Computed values

| formula | space group | system | theory | result | lab value |
|---|---|---|---|---|---|
| Ag₂H₆SeSO₁₀ | P1, #1 | - | PBEsol | theoretical density 3.555 g/cm^3; mean NN distance 1.356 Å; lattice constant a 5.573 Å; length of lattice vector b 5.578 Å; c 8.032 Å; ⟨d⟩ from the Ag site to its 6 NNs 2.504 Å | - |
| CaNi2P2 | I4/mmm | - | PBEsol | theoretical density 5.266 g/cm^3; mean NN distance 2.399 Å; lattice constant a 3.866 Å; c 9.259 Å; ⟨d⟩ from the P site to its 5 NNs 2.265 Å | a = 3.916, c = 9.363 Å |
| SnBrCl | P4/nmm | - | PBE | theoretical density 4.263 g/cm^3; mean NN distance 3.078 Å; lattice constant a 5.058 Å; c 7.129 Å; ⟨d⟩ from the Sn site to its 8 NNs 3.095 Å | - |
| MgMnGe2N4 | Cm | - | PBEsol | theoretical density 4.458 g/cm^3; mean NN distance 1.879 Å; lattice constant a 8.988 Å; length of lattice vector b 5.428 Å; c 5.182 Å; β angle of the conventional unit cell 124.2 degrees | - |
| ordered Sc₀.₇₅In₀.₂₅N | C2/m, #12 | C2/m ordering, 42% unlike pairs | r2SCAN | theoretical density 5.384 g/cm^3; mean NN distance 2.244 Å; lattice constant a 10.19 Å; length of lattice vector b 4.548 Å; c 9.088 Å; β angle of the conventional unit cell 116.5 degrees | - |
| ordered GaAs₀.₂₅Sb₀.₇₅ | Amm2, #38 | Amm2 ordering, 42% unlike pairs | r2SCAN | theoretical density 5.462 g/cm^3; mean NN distance 2.562 Å; lattice constant a 4.262 Å; length of lattice vector b 8.523 Å; c 12.04 Å | - |
| Al₃Ga₃PAs₅ | P3m1, #156 | - | LDA | theoretical density 4.399 g/cm^3; mean NN distance 2.414 Å; lattice constant a 3.958 Å; c 19.36 Å; ⟨d⟩ from the Ga site to its 4 NNs 2.427 Å | - |
| PbSi₅C₃Ge₃ | Cm, #8 | - | r2SCAN | theoretical density 5.133 g/cm^3; mean NN distance 2.062 Å; lattice constant a 20.01 Å; length of lattice vector b 3.140 Å; c 6.205 Å; β angle of the conventional unit cell 93.56 degrees | - |
| B2 IrAl | Pm-3m | - | LDA | theoretical density 13.88 g/cm^3; mean NN distance 2.573 Å; lattice constant a 2.971 Å; ⟨d⟩ from the Ir site to its 8 NNs 2.573 Å | density = 13.709 g/cm³ (X-ray), a = 2.983 Å (CsCl type) |
| MgSiP₂ (magnesium silicon phosphide) | P3m1, #156 | - | PBE | theoretical density 2.182 g/cm^3; mean NN distance 2.289 Å; lattice constant a 3.889 Å; c 6.641 Å; first-shell ⟨d⟩ at the P site 2.364 Å | MgSiP2 (chalcopyrite, I-42d): density = 2.29 g/cm³ (from lattice constants) |
| PbGe₇ | Amm2, #38 | - | PBE | theoretical density 5.657 g/cm^3; mean NN distance 2.536 Å; lattice constant a 4.186 Å; length of lattice vector b 8.385 Å; c 11.97 Å; ⟨d⟩ from the Pb site to its 4 NNs 2.696 Å | - |
| ordered Ga₀.₇₅Al₀.₂₅N | Cm, #8 | Cm ordering, 42% unlike pairs | PBE | theoretical density 5.284 g/cm^3; mean NN distance 1.935 Å; lattice constant a 10.58 Å; length of lattice vector b 3.191 Å; c 11.05 Å; β angle of the conventional unit cell 100.1 degrees | - |
| Nb₂TaPbO₆ | Amm2, #38 | - | LDA | theoretical density 8.952 g/cm^3; mean NN distance 2.054 Å; lattice constant a 2.846 Å; length of lattice vector b 11.94 Å; c 7.317 Å; ⟨d⟩ from the Pb site to its 10 NNs 2.751 Å | - |
| fluorite-type CoSi2 | Fm-3m | - | PBE | theoretical density 4.965 g/cm^3; mean NN distance 2.321 Å; lattice constant a 5.360 Å; ⟨d⟩ from the Co site to its 8 NNs 2.321 Å | density = 4.96 g/cm³ (X-ray), a = 5.365 Å (cubic) |
| ordered Hf₀.₅Ti₀.₅NbO₄ | Pmm2, #25 | - | PBEsol | theoretical density 7.257 g/cm^3; mean NN distance 1.999 Å; lattice constant a 3.492 Å; length of lattice vector b 3.502 Å; c 10.10 Å; ⟨d⟩ from the Nb site to its 4 NNs 1.999 Å | - |
| beta-NiZn | Pm-3m | - | PBE | theoretical density 8.498 g/cm^3; mean NN distance 2.507 Å; lattice constant a 2.894 Å; ⟨d⟩ from the Ni site to its 8 NNs 2.507 Å | a = 2.914 Å (β, CsCl type, high-temperature phase) |